Calculated properties

| compound | symmetry | system | functional | remark | largest local spin magnetic moment μ_spin [μB] | observed |
|---|---|---|---|---|---|---|
| tetragonal Ba₂TiMnO₆ | P4/mmm, No. 123 | - | PBEsol | not the ground state | 2.792 | - |
| monoclinic MoCrSi₂ | P2₁, No. 4 | -1.6% biaxial strain in the (001) plane | PBE | doubtful | 1.375 | - |
| rhombohedral Ag₂CrI₆O₁₈ | R3̄, No. 148 | - | PBE+U | - | 2.170 | - |
| orthorhombic KYVO₄ | Pbcm, No. 57 | - | r2SCAN | - | 0.950 | - |
| monoclinic PdCrO₂ | C2/m, No. 12 | - | HSE03 | - | 2.340 | PdCrO2 (R-3m): ordered moment 2.2 μB (for Cr, at 2 K, by neutron diffraction, on a single crystal) |
| orthorhombic CuAgCr₂Ti₂S₈ | Imm2, No. 44 | +1% uniaxial strain along [100] | HSE06 | - | 3.033 | - |
| hexagonal Ti₂CoP₂ | P6₃/mmc, No. 194 | - | PBE | - | 0.280 | - |
| spinel MnRh₂O₄ | - | - | PBEsol | - | 4.191 | - |
| tetragonal LiMg₆MnO₈ | P4/mmm, No. 123 | +2% biaxial strain in the (100) plane | HSE06 | - | 3.369 | - |
| cubic YTi₄Cu₃O₁₂ | Im3̄, No. 204 | - | HSE06 | - | 0.547 | - |
| orthorhombic Cu₄V₂O₇ | C222₁, No. 20 | - | r2SCAN | - | 0.000 | - |
| CdMnTe2 | Cm | +2.25% shear strain between [100] and [010] | RPBE | - | 4.059 | - |
| rhombohedral SrBiFeMnO₆ | R3, No. 146 | -4.5% uniaxial strain along [0001] | LDA | - | 3.759 | - |
| NiBr2 | R-3m | - | HSE06 | - | 1.588 | ordered moment 2 μB (for Ni) |
| orthorhombic HfTi₂VO₈ | Pmmm, No. 47 | - | r2SCAN | - | 1.023 | - |
| tetragonal LiZnVF₆ | P4₂nm, No. 102 | - | r2SCAN | - | 1.860 | - |
| monoclinic K₂Fe₂Nb₄O₁₃ | C2/m, No. 12 | - | PBE+U | - | 3.740 | - |
| rhombohedral MnP₂FeO₆ | R3, No. 146 | - | PW91 | - | 4.426 | - |
| alpha-iron(III) oxide | - | spins alternating (10-10) planes | HSE06 | - | 4.152 | Fe2O3 (α, R-3c): ordered moment 4.9 μB (for Fe) |
| YNi4Ge2 | P42/mnm | - | PBE | - | 0.000 | - |
| triclinic HgV₂P₄O₁₄ | P1̄, No. 2 | - | PBEsol+U | - | 1.835 | - |
| rhombohedral LuCoFeO₄ | R3m, No. 160 | - | PBE | - | 3.912 | - |
| L11 NiCu | - | -3.6% biaxial strain in the (0001) plane, other dimensions held | LDA | doubtful | 0.000 | - |
| orthorhombic AgNiSiO₄ | P2₁2₁2₁, No. 19 | - | PBE+U | - | 1.830 | - |